Calculated properties

NiAg2Mn2O6 in R-3 by PBEsol (remark: not the ground state; doubtful) → electron effective mass 4.24 m0
normal spinel magnesium orthostannate in Fd-3m by r2SCAN → harmonic average of the effective mass of holes over crystal directions 0.834 m0
minium (lead tetroxide), +2% biaxial strain in the (100) plane by SevenNet-0 (machine-learned potential) → strain-induced change in total energy 1.798 meV atom⁻¹, average of the two in-plane principal stresses (tension taken as positive) 0.786 GPa
Zr4MnPd3 in P4/mmm by PET-OMat-S (machine-learned potential) (remark: without LO-TO splitting) → highest-frequency Γ mode without LO–TO splitting 229 cm⁻¹
ScNb2Al4 in I4/mmm, on the lattice of LuNb2Al4 by OFR2 → DOS near E_F (about ±0.2 eV) 0.454 states/eV per atom
Ce2Co2PbGeH2 in P4mm by PBEsol+SOC → DOS near E_F (about ±0.2 eV) 1.865 states/eV per atom, maximum atom-resolved spin moment 0.272 μB, maximum absolute site-resolved orbital moment m_orb 0.354 μB
Ta3Zr2CN4 in P3m1 by HSE06 → DOS near E_F (about ±0.2 eV) 0.403 states/eV per atom
BaSc2Te4O12 in P-1 by mBEEF → absorption edge at α = 10 μm⁻¹ 4.239 eV, reflectivity at 589 nm 11.47 %, n at 589 nm 2.024, Im(ñ) at 589 nm 0.000, n at 193 nm 2.234, Im(ñ) at 193 nm 1.202
Li2BaCd2Ge2 in R-3m, +2% uniaxial strain along [1-100] by PBEsol → unit cell dimension a 4.613 angstrom, cell parameter along the c axis 25.73 angstrom, crystallographic density D_x 5.553 g/cm3, nearest-neighbor distance averaged over all atoms 2.807 angstrom, min. Cd–1NN distance 2.696 angstrom, longest Cd–X distance (X = first-shell neighbor) 2.821 angstrom [experimental value: unstrained Li2BaCd2Ge2 (R-3m): a = 4.593, c = 26.119 Å (single crystal, 200 K, single-crystal X-ray diffraction)]
Ta3W2Mo in Cmmm by PBEsol → DOS near E_F (about ±0.4 eV) 0.742 states/eV per atom
Ni3Ga in I4/mmm, +0.75% uniaxial strain along [110] by HISS → average volume per atom 10.9 Å^3/atom
Ni3Co2 in C2/c by BEEF-vdW → calculated E_g 0.00 eV
C6H8I4Hg2N2 in P-1 by r2SCAN+D3(BJ) → electron effective mass 1.17 m0
RuTi4Al5 in P4/mmm by PBEsol (remark: without LO-TO splitting) → highest-frequency Γ mode without LO–TO splitting 341 cm⁻¹
Mg3TeSe2 in Immm, -1% biaxial strain in the (010) plane by HSE06 → unit cell dimension a 3.925 angstrom, b 5.671 angstrom, cell parameter along the c axis 11.81 angstrom, crystallographic density D_x 4.529 g/cm3, nearest-neighbor distance averaged over all atoms 2.715 angstrom, min. Se–1NN distance 2.671 angstrom
thallium indium selenide in I4/mcm, on the lattice of TlInTe2 by PBEsol (remark: without LO-TO splitting) → highest-frequency Γ mode without LO–TO splitting 212 cm⁻¹
PbFCl-type BaFBr by PBEsol+D3 → average volume per atom 24.3 Å^3/atom [experimental value: volume 25.20 Å³/atom (diffraction)]
Ir2Pt3Cu2 in R3m by rMS-RPBEl → DOS near E_F (about ±0.2 eV) 1.067 states/eV per atom
monoclinic tetrathiafulvalene (C6H4S4) by r2SCAN+D4 → harmonic average of the effective mass of holes over crystal directions 2.093 m0
L21 MnFe2Si, +1.5% biaxial strain in the (001) plane by r2SCAN (remark: doubtful: the run may have ended in a false, metastable or unconverged electronic or spin state) → total magnetic moment per atom 1.37 μ_B/atom [experimental value: unstrained MnFe2Si (Fm-3m): saturation moment per atom 0.4625 μB (2 K, spontaneous magnetization)]
CaLa3Au2Si2 in P1 by BLYP (remark: doubtful: it includes the strain energy of another functional's geometry) → ΔE_f -0.71 eV per atom
Ta2Te3 in C2/m, +1% biaxial strain in the (001) plane by vdW-DF-cx → calculated E_g 0.00 eV
MnPt2Co3 in C2/m by PBEsol → average volume per atom 12.4 Å^3/atom
barium tin oxide in R-3m by HSE06 → incompressibility 104 GPa [experimental value: BaSnO3 (cubic perovskite, Pm-3m): bulk modulus 178 GPa (powder, high-pressure x-ray diffraction)]